Task: estimate the PET-OMat-S (machine-learned potential) result for CuO (copper oxide) [P3m1, No. 156] (remark: without LO-TO splitting).
Answer: maximum zone-center phonon frequency (no LO-TO splitting) 452 1/cm
As measured, CuO (monoclinic (tenorite), C2/c) has a highest zone-centre phonon of 625 cm⁻¹ (powder, 300 K, Raman spectroscopy).

Task: estimate the DFT-r2SCAN result for Ba2Ni2SnSbGe4 [Amm2] (on the lattice of Ba2Pt2SnSbGe4) (remark: without LO-TO splitting).
Answer: maximum zone-center phonon frequency (no LO-TO splitting) 179 1/cm

Q: What does MACE-MPA-0 (machine-learned potential) give for CuAu-type CuInS2 (+1% biaxial strain in the (100) plane) (remark: without LO-TO splitting)?
A: The maximum zone-center phonon frequency (no LO-TO splitting) is 279 1/cm.
Experimentally, unstrained CuInS2 (I-42d) has a highest zone-centre phonon of 328 cm⁻¹ (infrared spectroscopy).

Q: What does DFT-PBEsol give for RuNiIr intermetallic [I4mm, No. 107] (remark: without LO-TO splitting)?
A: The maximum zone-center phonon frequency (no LO-TO splitting) is 259 1/cm.